Calculated properties

- Al2LuLaO6 (R32), (0001) in-plane biaxial strain of -2.4%: DFT (PBE) cell volume per atom 10.3 A^3/atom
- omeiite (OsAs2): PET-OMAD-S+D3(BJ) (machine-learned potential) cell volume per atom 16.4 A^3/atom; vs experiment: volume 16.66 Å³/atom (298 K, diffraction)
- Hg2PI (R3m): SevenNet-l3i5 (machine-learned potential) (remark: doubtful: it relaxed to a cell whose proportions differ from the given one's by over 8%) cell volume per atom 35.3 A^3/atom
- Cu3Co2 (R-3m): MACE-MPA-0 (machine-learned potential) cell volume per atom 11.5 A^3/atom
- Co4ZrY (F-43m), pressurized to 15 GPa: PET-OMat-S (machine-learned potential) cell volume per atom 13.1 A^3/atom
- PbRh6Ge (P-6m2), (0001) in-plane biaxial strain of +2.4%: DFT (PBE) cell volume per atom 15.7 A^3/atom
- rhombohedral NbKO3, under uniaxial strain of -2% in the [0001] direction: PET-MAD-S 1.6 (machine-learned potential) cell volume per atom 12.9 A^3/atom; vs experiment: unstrained NbKO3 (P4mm): volume 12.98 Å³/atom (diffraction)
- CrMoO6 (Pm): r²SCAN+rVV10 cell volume per atom 14.2 A^3/atom